Computed values

When TiAu (orthorhombic Pmma) is measured, the ordered moment is 0.15 μB (for Ti, neutron diffraction). We ran DFT (PBE) on B2 TiAu (Pm-3m) and found that its density of states within about 0.2 eV of the Fermi level is 1.156 states/eV per atom, its mean Fermi velocity is 2.744 10⁵ m/s, its spin polarisation near the Fermi level is 24.49 % and its largest spin moment on one atom is 0.611 μB.
When orthorhombic TiW (Cmmm) (ε_[010] = -1.5%, uniaxial) is calculated with DFT (r2SCAN) (remark: without LO-TO splitting), the highest zone-center phonon is 241 cm⁻¹.